DFT results

[DSH] Zn3Al3Sb2AsSe3 (Cm, monoclinic): calculated band gap = 1.7 eV
[mBEEF] Ta2Nb3W (R-3m, rhombohedral): calculated band gap = 0.0 eV
[DD-PBE0] GaAlS2Se (Cm, monoclinic), +2.4% uniaxial deformation along [010], cell otherwise fixed: calculated band gap = 3.0 eV
[MN12-SX] wurtzite-derived Mg2PN3: calculated band gap = 5.1 eV; vs expt.: band gap = 5.0 eV (powder, diffuse reflectance)
[rev-vdW-DF2] CsRb2KH4 (Cmmm): calculated band gap = 2.1 eV
[mBEEF] LiLuSTe (P3m1, trigonal): calculated band gap = 2.2 eV
[DSH+SOC] ordered Cs0.5K0.5CaSb (P4mm, tetragonal): calculated band gap = 2.5 eV
[DFT-r2SCAN] titanite (CaTiSiO5) (C2/c, monoclinic): calculated band gap = 3.5 eV
[DFT-HSE06] rock-salt CdS, (111) biaxial strain, ε = +1%: calculated band gap = 1.2 eV; vs expt.: unstrained CdS (greenockite, P63mc): band gap = 2.4 eV
[r²SCAN50] AlB2PAs2 (Imm2, orthorhombic), at 5 GPa: calculated band gap = 3.4 eV
[rSCAN] Hf2Zr3Ga (P4/mmm): calculated band gap = 0.0 eV
[DFT-PBEsol] Nb2Mo4IrPt (Pmmm, orthorhombic): calculated band gap = 0.0 eV
[HISS+SOC] AuCuIn2Te4 (I-4, tetragonal): calculated band gap = 0.7 eV
[DFT (LDA)] MgScIrCu (F-43m, cubic): calculated band gap = 0.0 eV
[DFT-HSE06] NbRuPt2 (P4/mmm, tetragonal): calculated band gap = 0.0 eV
[DFT-r2SCAN] Ca2RhLiN (P4/mmm, tetragonal): calculated band gap = 0.0 eV